First-principles data

At the r2SCAN level, the (110) surface plane of chalcopyrite silver aluminum selenide (I-42d) (8.5 Å thin film) shows a specific surface energy of 0.42 J m⁻².

At the PBE level, Sr2TiSnO6 (Fm-3m) shows an ε_s of 55.9.

At the LDA level, beta-manganese dioxide (P42/mnm) shows a density of electronic states g(E) within roughly 0.4 eV on either side of the Fermi level of 0.277 states/eV per atom and a maximum local spin moment of 2.574 μ_B. As measured, it has an ordered moment of 2.34 μB (rutile, for Mn, neutron scattering).

At the PBEsol level, Bi2GeO5 (Cmc21) shows a calculated width of the largest electronic gap close to E_F of 2.311 eV and a calculated energy gap between occupied and unoccupied states of 2.311 eV. Experimentally, Bi2GeO5 (orthorhombic, Cmc21) has an optical gap of 3.35 eV (powder, nanostructure, from absorption edge near 370 nm, nanosheet microflowers, UV-vis diffuse reflectance).